Computed values

compound; space group; case; theory; remark; result; lab value
alpha-O; C2/m, no. 12; at 3 GPa; LDA; -; largest spin moment on one atom 1.000 μB; -
Ac1 Ba2 I2 La1 O4; Pm, no. 6; Amm2-type order, 76% pairs of dissimilar atoms; HSE06; -; calculated band gap 4.62 eV; -
H3 Ru1; Pm3̄m, no. 221; in the unit cell of FeH₃; r2SCAN; doubtful; "shear modulus (Hill average) 189.1 GPa; Young's modulus (Hill average) 511.4 GPa; elastic constant C12 309.3 GPa; Poisson's ratio (Hill average) 0.352; longitudinal speed of sound in a polycrystal 9.187 km/s; transverse speed of sound in a polycrystal 4.389 km/s"; -
As2 Hf3 Sc1; P4̄m2, no. 115; -; rSCAN; -; density of states within about 0.2 eV of the Fermi level 0.687 states/eV per atom; -
Ba1 O8 P2 Si1; C2/m, no. 12; -2.4% (001) biaxial strain, out-of-plane dimension fixed; mTASK; -; calculated band gap 9.08 eV; -
Co4 Pd1 Pt2; R3m, no. 160; -; MACE-MPA-0 (machine-learned potential); -; lowest optical phonon at the zone centre (negative if imaginary) 36.72 cm⁻¹; -
Ga2 Sn1 Te1; I4̄2d, no. 122; -; r2SCAN; -; "lattice constant a 6.193 Å; lattice constant c 12.49 Å; density 5.349 g/cm³; mean distance to the nearest neighbour 2.658 Å; shortest distance from Te to its first shell of neighbours 2.757 Å; longest distance from Te to its first shell of neighbours 2.757 Å"; -
ordered HgS₀.₂₅Se₀.₇₅; P3m1, no. 156; -; PET-OMat-S (machine-learned potential); without LO-TO splitting; top optical phonon 228 cm-1; -
In3 S4 Sb1 Te2; Cm, no. 8; -; r2SCAN; -; energy of formation -0.47 eV/atom; -
Ag1 Ga1 O2; Pna2₁, no. 33; +1% (100) biaxial strain, out-of-plane dimension fixed; r2SCAN; -; "mean distance to the nearest neighbour 1.976 Å; shortest distance from Ga to its first shell of neighbours 1.852 Å; longest distance from Ga to its first shell of neighbours 1.860 Å"; -
Br2 I1 Nb1 O1; C2, no. 5; -; r2SCAN+D3(BJ); doubtful; mean electron mass 3.84 m_e; -
Nb1 S2 Se2 V1; P3̄m1, no. 164; NM calculation; r2SCAN+rVV10; doubtful: the k-mesh, or the interpolation on it, may be too coarse; energy relative to the ferromagnetic start 145.4 meV per V atom; -
Cs2 Si1 Zn1; Cmcm, no. 63; biaxial ε∥ = -1%, (001) plane; PBEsol+D3(BJ); -; hole mass (harmonic mean over directions) 0.516 m_e; -
C2 Co1 Sc1; Amm2, no. 38; -; r2SCAN; -; energy of formation -0.43 eV/atom; -
Cu1 Nb4 Ru1 W2; R3̄m, no. 166; -; HISS; -; volume 16.0 Å³/atom; -
Ag1 C1 N1 Te1; Pnnm, no. 58; -; LAK; doubtful: it includes the strain energy of another functional's geometry; energy of formation 0.27 eV/atom; -
InGaAl2BSb5; Cm; -; HSE06; -; mean electron mass 0.12 m_e; -
WMn2B4; Immm; -; PBEsol+DMFT; -; calculated band gap 0.00 eV; -
Ag2 Se2 Sn1 Te1; Cmc2₁, no. 36; at 1.5 GPa; HSE06; -; volume 29.0 Å³/atom; -
C₅H₁₂Cl₂N₄OZn; P1̄, no. 2; at 6 GPa; PET-OMat-S+D3(BJ) (machine-learned potential); -; volume 8.3 Å³/atom; C5H12Cl2N4OZn (P-1) at ambient pressure: volume = 11.14 Å³/atom (100 K, diffraction)
La2 Ni3 Pt1; R3̄m, no. 166; -; HSE06; -; bulk modulus 117 GPa; -
Al1 In2 N3; Cm, no. 8; -; PBEsol; -; mean electron mass 0.09 m_e; -
Ga2 In5 P1 Sb6; R3m, no. 160; biaxial ε∥ = -1%, (0001) plane; r2SCAN; -; "energy relative to the unstrained cell 2.147 meV/atom; mean in-plane stress, positive in tension -1.052 GPa"; -
NbPd2Au; R-3m; on the lattice of VPd2Au; OFR2; -; "density of states within about 0.2 eV of the Fermi level 0.671 states/eV per atom; mean Fermi velocity 5.752 10⁵ m/s"; -
Ba2Si3O8; P21; -1.5% biaxial strain in the (001) plane; r2SCAN; -; static permittivity 7.9; unstrained Ba2Si3O8 (P21/c): static permittivity = 8.2 (polycrystal, 98.6% dense, Hakki-Coleman resonator)
Rb2 S4 Sn2 Sr1; C2/m, no. 12; biaxial ε∥ = -1%, (001) plane; HSE06; -; "lattice constant a 17.66 Å; lattice constant b 4.091 Å; lattice constant c 8.543 Å; density 3.774 g/cm³; mean distance to the nearest neighbour 2.753 Å; shortest distance from S to its first shell of neighbours 2.494 Å"; -
ordered In₀.₇₅Al₀.₂₅Sb₀.₇₅P₀.₂₅; P3m1, no. 156; -; PBEsol; -; density of states within about 0.2 eV of the Fermi level 0.048 states/eV per atom; -
CO₂-I; -; -; G0W0+BSE; -; "binding energy of the lowest direct exciton 4.388 eV; refractive index at 589 nm with excitons 1.470"; refractive index = 1.41 (solid, at 589 nm)
La4As2SbBi; P2/m; +1.2% uniaxial strain along [100]; r2SCAN; -; "lattice constant a 7.910 Å; lattice constant b 4.502 Å; lattice constant c 7.843 Å; density 6.532 g/cm³; mean distance to the nearest neighbour 3.166 Å; shortest distance from As to its first shell of neighbours 3.121 Å"; -
Ag2HgSnS4; Ama2; -; HSE06; -; calculated smallest direct gap 0.676 eV; Ag2HgSnS4 (wurtzite-stannite, Pmn21): band gap = 1.32 eV
La1 N2; Fm3̄m, no. 225; -; PBEsol; doubtful: the cell is unstable against strain in DFT; "elastic constant C11 20.45 GPa; elastic constant C12 151.3 GPa; elastic constant C44 32.87 GPa"; -
Nb2 Pd1 Se6; -; atomically thin sheet, in the unit cell of PdNb₂S₆; LDA; -; density of states within about 0.2 eV of the Fermi level 0.222 states/eV per atom; -